| compound | symmetry | case | method | remark | result | measured |
|---|---|---|---|---|---|---|
| HfTi<sub>7</sub>C<sub>2</sub>N<sub>2</sub> | Pmm2 | - | TASK | - | D(E) averaged from about 0.4 eV below to about 0.4 eV above E<sub>F</sub> 0.479 states/eV per atom | - |
| nickel monoxide | R-3m | scandium dopant on a nickel site (Sc<sub>Ni</sub>), 1 out of 14 | GGA-PBEsol | - | a-axis length 2.939 Å; c 7.158 Å; average distance from the dopant site to its 6 nearest neighbors 2.114 Å; relative change in mean atomic volume 2.104 % | - |
| Sc<sub>2</sub>Cu<sub>2</sub>Sn | Cmmm | (100) surface plane, t<sub>film</sub> = 8.3 Å | HSE06 hybrid DFT | - | vacuum work function 4.24 eV | - |
| Ca<sub>2</sub>CdAs<sub>2</sub> | Cmc2<sub>1</sub> | (010) surface plane, t<sub>film</sub> = 16.2 Å | r2SCAN meta-GGA | - | theoretical band-gap energy 0.98 eV | bulk Ca2CdAs2 (Cmc21): band gap = 1.0 eV (UV/vis absorption) |
| Y<sub>2</sub>CrMoCSi<sub>2</sub> | Cm | (010) surface plane, t<sub>film</sub> = 5.6 Å | r²SCAN+rVV10 | doubtful: the run may have ended in a false, metastable or unconverged electronic or spin state | D(E) averaged from about 0.2 eV below to about 0.2 eV above E<sub>F</sub> 0.592 states/eV per atom; near-E<sub>F</sub> spin polarization 15.45 %; largest local spin magnetic moment μ<sub>spin</sub> 2.767 μ_B | - |
| FeIr<sub>2</sub> | C2/m | (100) surface plane, t<sub>film</sub> = 9.3 Å | GGA-PBEsol | not the ground state | vacuum work function 5.21 eV | - |
| MgZn<sub>2</sub>N<sub>2</sub> | P-3m1 | (11-20) surface plane, t<sub>film</sub> = 8.3 Å | HISS | - | theoretical min. direct gap 1.690 eV | - |
| W<sub>2</sub>SSe<sub>3</sub> | Imm2 | neutral lithium in an interstitial position (Li<sub>i</sub>), 24-atom supercell, elemental reference states | r²SCAN+rVV10 | doubtful: the cells may differ in a second way, such as a distortion that only some of them made, so their differences needn't come from the stated change | formation energy -0.21 eV | - |
| Ba<sub>5</sub>Sr<sub>4</sub>Mg | P4/mmm | - | HSE06 hybrid DFT | - | theoretical band-gap energy 0.00 eV | - |
| CaPb<sub>4</sub>S<sub>5</sub> | I4/m | neutral sulfur vacancy (V<sub>S</sub>) (next to 2 Ca and 4 Pb), periodic cell with 40 atoms | GGA-PBEsol | doubtful | theoretical max. energy gap near E<sub>F</sub> 0.460 eV | - |
| LaTeO<sub>4</sub>F | C2/m | (010) surface plane, t<sub>film</sub> = 7.6 Å | SG4 | - | ionization potential (IP) 7.17 eV | - |
| ScPdCu | Cmcm | neutral palladium vacancy (V<sub>Pd</sub>), 36-atom supercell, elemental reference states | BEEF-vdW | doubtful: it includes the strain energy of another functional's geometry | formation energy 1.97 eV | - |